Calculated properties

tetragonal NbRu3Ge2 (P4/mmm) was studied in HSE06, where its calculated band gap equals 0.0 eV. Within PBEsol, orthorhombic Nb4Pd8TlInGa2 (Fmmm) is found to have a density of states within about 0.4 eV of the Fermi level of 0.657 states/eV per atom, a shear modulus (Hill average) of 55.67 GPa, a Young's modulus (Hill average) of 151.1 GPa, an energy of mixing from Nb2Pd4InGa and Nb2Pd4TlGa in the Pmmm structure of 1.083 meV/atom, a Poisson's ratio (Hill average) of 0.357 and a longitudinal speed of sound in a polycrystal of 4.772 km/s. tetragonal La5Ga4Al (P4/mmm) was studied in r²SCAN, where its volume equals 27 Å³ per atom. Within N12, tetragonal NiAu2 (I4/mmm) is found to have a density of states within about 0.4 eV of the Fermi level of 1.150 states/eV per atom. Within HSE06, Hf3UN4 (Pm-3m) is found to have a volume of 12 Å³ per atom. Within PBEsol, a (110) film of Sc2FePt (about 11 Å thick, with Cu for the outermost Fe) is found to have a work function of 3.8 eV. A neutral As vacancy (site 2 of 3) in Al5As3Sb2 (R3m) (40-atom cell) was studied in optB88-vdW, where its calculated gap between filled and empty levels equals 0.000 eV. tetragonal Zn2SnSiAs4 (I-4) was studied in HSE06, where its calculated widest gap near the Fermi level equals 1.400 eV and its calculated gap between filled and empty levels equals 1.400 eV. A rhenium atom occupying a gallium lattice site (Re_Ga) in hexagonal InGaO3 (P6_3/mmc) (25% Re doping) was studied in PBEsol (remark: doubtful), where its net spin moment of the cell equals 0.369 μB and its largest spin moment on one atom equals 0.271 μB. hexagonal Ta4SnC2As(11-20) surface (P-6m2) (8.1 Å thick) was studied in rev-vdW-DF2 (remark: doubtful), where its density of states within about 0.2 eV of the Fermi level equals 0.539 states/eV per atom. Within PBEsol, cubic Ca3InO (Pm-3m) is found to have a bulk modulus of 53 GPa. Within HSE06, a (101) film of VCu2 (about 10 Å thick ({331} on the underlying cubic axes), with Ni for the outermost Cu) is found to have a density of states within about 0.2 eV of the Fermi level of 0.613 states/eV per atom. Within TM, As substituting for P in RbKAuP (Ama2) (1 in 8) (remark: doubtful: it includes the strain energy of another functional's geometry) is found to have a substitution energy of -0.1 eV. Within r2SCAN+rVV10, the (010) surface of HfTaNiSi2 (C2/m) (5.7 Å film) (remark: doubtful: it includes the strain energy of another functional's geometry) is found to have a surface energy of 2.8 J/m². tetragonal BaPdSi3(100) surface (I4mm) (4.4 Å thick) was studied in HSE06, where its work function equals 3.4 eV. Within MS-B86bl, a neutral Sn-on-In antisite in Rh6In3B2Sn2 (P-62m) (26-atom cell) is found to have a density of states within about 0.4 eV of the Fermi level of 0.320 states/eV per atom. A neutral oxygen vacancy defect (Vac_O) (next to 1 Fe and 2 Ir) in tetragonal FeIrO4 (I4_1md) (supercell of 24 atoms) was studied in PBEsol, where its mean outward shift of the defect site's first shell of neighbours equals -0.104 Å and its largest shift of a host atom equals 0.218 Å. The (10-10) surface of MgScGa (P-62m) (6.0 Å film) was studied in r²SCAN, where its surface energy equals 1.5 J/m². An indium atom occupying a calcium lattice site (In_Ca) in cubic Ca4Al6O13 (I-43m) (1-in-8 replacement) was studied in AM05, where its net spin moment of the cell equals 1 μB and its largest spin moment on one atom equals 0.400 μB. trigonal Ba3Au2Zn2P4 (P-3m1) was studied in HSE06, where its density of states within about 0.4 eV of the Fermi level equals 0.101 states/eV per atom. Measurements on BaZrO3 (Pm-3m) find a volume of 14.73 Å³/atom (diffraction). Within SevenNet-l3i5 (machine-learned potential), rhombohedral BaZrO3 (R-3) is found to have a volume of 17 Å³ per atom. orthorhombic SrPtH4(001) surface (Immm) (14.0 Å thick) was studied in vdW-DF3-opt1, where its ionization potential equals 6.1 eV. Within HSEsol, a neutral bromine vacancy defect (Va_Br) in tetragonal Rb2VCl5Br (I4mm) (supercell of 36 atoms) is found to have a net spin moment of the cell of 5 μB and a largest spin moment on one atom of 1.799 μB. Within HSE06+D3, a sheet of monoclinic Bi2Sb4SeTe8 (Cm) (N = 2 layers) is found to have a cleavage energy of 0.3 J/m². rhombohedral Hf3C2(11-20) surface (R-3m) (6.5 Å thick) was studied in PET-OMAD-S (machine-learned potential), where its surface energy equals 2.8 J/m². monoclinic Y2Cu2Ga (C2/m) was studied in PBEsol (remark: doubtful: the average over energy may be far from the value at the Fermi level itself, and can even change the other way), where its density of states within about 0.4 eV of the Fermi level equals 0.762 states/eV per atom. Neutral silicon on the carbon site (Si_C) (site 1 of 2) in cubic Si8C7Ge (F-43m) (64-atom cell, μ_i = μ_i(pure element)) was studied in mBEEF (remark: doubtful: it includes the strain energy of another functional's geometry), where its defect formation energy equals 2.3 eV. Within PET-OMAD-S (machine-learned potential), a neutral carbon vacancy defect (Vac_C) (site 2 of 3) in trigonal HfTa5C6 (P-3m1) (48-atom cell, μ_i = μ_i(pure element)) is found to have a defect formation energy of 0.5 eV. Within r2SCAN+D3(BJ), rhombohedral GeHfO3(11-20) surface (R3m) (11.5 Å thick) is found to have a surface energy of 1.0 J/m². triclinic Cd6ZnHgS6Te2 (P1) was studied in SevenNet-l3i5 (machine-learned potential), where its volume equals 28 Å³ per atom. orthorhombic UWC2(001) surface (Pnma) (5.5 Å thick) was studied in PBEsol, where its work function equals 4.9 eV. A rhodium atom occupying a tantalum lattice site (Rh_Ta) (14-fold site) in tetragonal Ta2Se (P4/nmm) (1-in-16 replacement) was studied in HSE06+D3(BJ), where its density of states within about 0.4 eV of the Fermi level equals 0.433 states/eV per atom.